Computed values

- SmLaRh2Cu2 (Imm2): GGA-PBEsol magnetic moment 0.96 μB/atom
- HfZrC2 (R-3m), -2.4% biaxial strain in the (0001) plane: SevenNet-0 (machine-learned potential) strain energy Es 21.32 meV per atom, mean biaxial stress (tension positive) -11.32 GPa
- molybdenum mononitride (C2/m): rev-vdW-DF2 (remark: doubtful: the average over energy may be far from the value at the Fermi level itself, and can even change the other way) DOS within ~0.2 eV of EF 0.492 states/eV per atom
- SnGeSi4O12 (C2), at 2 GPa: rigid-ion Morse (force field) volume 13.3 Å³/atom
- ScPbPBr2 (P-6m2), 4.5 GPa: HSEsol computed band gap 1.03 eV
- ScInGaN3 (P3m1), -2.4% (10-10) biaxial strain, out-of-plane dimension fixed: SCAN average electron effective mass 0.45 m_0
- SnBiSbTe4, sheet: r2SCAN meta-GGA (remark: without LO-TO splitting) highest phonon wavenumber at q = 0 (without LO–TO splitting) 164 cm^-1
- alpha-tungsten trioxide (P4/ncc): PBE0 computed Eg^dir 3.035 eV; vs lab value: WO3 (P21/c): smallest direct gap = 3.5 eV (direct optical gap, photoelectrochemical)
- HfOs (Pm-3m): GGA-PBE unit-cell edge length a 3.254 Å, calculated density 17.76 g/cc, nearest-neighbor distance averaged over all atoms 2.818 Å, smallest first-neighbour distance of osmium 2.818 Å, longest Os–neighbour distance in the first coordination sphere 2.818 Å; vs lab value: a = 3.239 Å (CsCl type)
- WSSe, sheet: GGA-PBEsol (remark: doubtful) valence band maximum below the vacuum level 5.22 eV
- CaTiO3 (P4mm): r2SCAN meta-GGA min. optical phonon freq. at Γ (imag. as negative) 142.9 cm^-1, average ε∞ 4.957, long-wavelength refractive index n∞ averaged over polarisation directions 2.226, double refraction (ne − no) -0.111; vs lab value: CaTiO3 (perovskite, Pnma): electronic permittivity = 6.3, size of the birefringence = 0.017 (at 589 nm); CaTiO3 (perovskite, optically isometric): refractive index = 2.38 (at 589 nm, stabilised by a few per cent calcium aluminate in solid solution)
- TaW2ReSe8 (Pmm2): PBE+D3(BJ) volume 19.8 Å³/atom
- Ga7P6As (R3m): GGA-PBE volume 21.2 Å³/atom
- LaBiAl2O6 (I-42m): GGA-PBEsol average electron effective mass 0.29 m_0
- sodium ferrate (Cmcm), NM calculation: GGA-PBE volume 14.1 Å³/atom
- LiScZr2O6 (C2/m): DFT-LDA harmonic average of the effective mass of holes over crystal directions 1.377 m_0
- PtCdSi (F-43m): GGA-PBEsol DOS within ~0.2 eV of EF 0.417 states/eV per atom, average band velocity magnitude at EF 9.717 10⁵ m/s
- ordered Cd0.5Hg0.5Se (P-4m2): PET-MAD-S 1.6 (machine-learned potential) volume 29.3 Å³/atom
- Mn6IrFeN2 (Fm-3m), (001) in-plane biaxial strain of -2.4%: GGA-PBE (remark: doubtful) magnetic moment 0.43 μB/atom
- Pb3HfZr2O9 (P4/mmm): SevenNet-l3i5 (machine-learned potential) volume 14.7 Å³/atom
- AlW3Mo4 (P2), +3.6% shear strain between [010] and [100]: EAM (force field) strain energy Es 6.555 meV per atom, σ_shear 3.618 GPa
- FeSi-type ruthenium monosilicide, (001) in-plane biaxial strain of -1.5%: DFT-LDA (remark: doubtful: the gap is so narrow that the bands may be crossed or inverted) computed Eg^dir 0.289 eV; vs lab value: unstrained RuSi (P213): band gap = 0.26 eV (electrical transport)
- kesterite Cu2ZnSnO4: MACE-MPA-0 (machine-learned potential) min. optical phonon freq. at Γ (imag. as negative) 28.38 cm^-1
- TiMo (R-3m), 1.5 GPa: AM05 DOS within ~0.2 eV of EF 1.249 states/eV per atom, average band velocity magnitude at EF 4.298 10⁵ m/s